1. Ar (Im-3m), under an applied pressure of 2 GPa: optB86b-vdW mean atomic volume 29 Å³ per atom
2. Rh5V4Nb (P4/mmm): MACE-MPA-0 (machine-learned potential) mean atomic volume 14 Å³ per atom
3. C6H4BrPO2 (P1), under an applied pressure of 2 GPa: r2SCAN+D3(BJ) mean atomic volume 12 Å³ per atom
4. Ca3GeO (Imma): GGA-PBEsol mean atomic volume 20 Å³ per atom [experiment: Ca3GeO (Pm-3m): volume = 21.14 Å³/atom (diffraction)]
5. In7N3P3As (Imm2): PET-OMAD-S (machine-learned potential) mean atomic volume 21 Å³ per atom
6. PtS (P42/m), biaxially strained by +2% in the (100) plane: PET-OMAD-S (machine-learned potential) mean atomic volume 17 Å³ per atom [experiment: unstrained PtS (P42/mmc): volume = 18.36 Å³/atom (diffraction)]
7. AlNb2TiC3 (R3m): GGA-PBEsol mean atomic volume 12 Å³ per atom
8. AlPt2Pd4La2 (C2/m), +3.6% [001] uniaxial strain: r²SCAN mean atomic volume 19 Å³ per atom
9. CuCoO4 (Cmmm): HSE mean atomic volume 9 Å³ per atom
10. GaAgMg2Te3Se (Cm): GGA-PBEsol mean atomic volume 30 Å³ per atom
11. TaBiBa2O6 (R-3), under an applied pressure of 3 GPa: r²SCAN mean atomic volume 15 Å³ per atom
12. Ga3AlN3Sb (Pm): GGA-PBEsol mean atomic volume 16 Å³ per atom
13. CTe2 (Cmce), under an applied pressure of 6 GPa: rVV10 mean atomic volume 24 Å³ per atom
14. AlTaSi (P3112): rev-vdW-DF2 mean atomic volume 16 Å³ per atom
15. Cu2SO3 (P21/c), biaxially strained by -1.6% in the (010) plane: GGA-PBEsol mean atomic volume 11 Å³ per atom
16. Ni5GeSi (P4/mmm): GGA-PBEsol mean atomic volume 11 Å³ per atom